First-principles data

compound, symmetry, expt., functional, remark, result
Nb5Se8, C2/m, -, r2SCAN+rVV10, -, largest atomic moment 0.88 μB; magnetisation 0.00 T; size of the spin polarisation at Fermi level 0.00 %; lead of parallel spins over the best other order -74 meV per magnetic atom
NiPt, P-3m1, "Ni0.5Pt0.5 (alloy, Fm-3m): ordered moment 0.28 μB (for Ni, magnetic diffuse neutron scattering), saturation moment per atom 0.22 μB (average moment per atom)", DFT (r2SCAN), the magnetic order is undecided, largest atomic moment 0.99 μB; magnetisation 0.00 T; size of the spin polarisation at Fermi level 0.00 %; lead of parallel spins over the best other order -1 meV per magnetic atom
CeTeCl, Pnma, -, r2SCAN+rVV10, the magnetic order is undecided, largest atomic moment 1.01 μB; magnetisation 0.00 T
GaTi3O8, C2/m, -, r2SCAN+U, the magnetic order is undecided, largest atomic moment 0.15 μB; magnetisation 0.06 T; size of the spin polarisation at Fermi level 56 %; lead of parallel spins over the best other order 1 meV per magnetic atom